Calculated properties

Co1 Cu1 Ti2 (P4/mmm), +1% equibiaxial strain in (100) by DFT (LDA) → net magnetic moment 0.00 μB/atom
S2 Ti1 (Pca21) by PET-OMat-S (machine-learned potential) → volume 17.6 Å³/atom; vs measured: S2 Ti1 (C2/m): volume 39.12 Å³/atom (diffraction)
Pb3Zr2Te7 (I4/mmm) by DFT-PBEsol → volume 32.8 Å³/atom
O7 Pb3 Zr2 (I4/mmm) by DFT-PBE (remark: doubtful: it includes the strain energy of another functional's geometry) → formation energy -2.17 eV/atom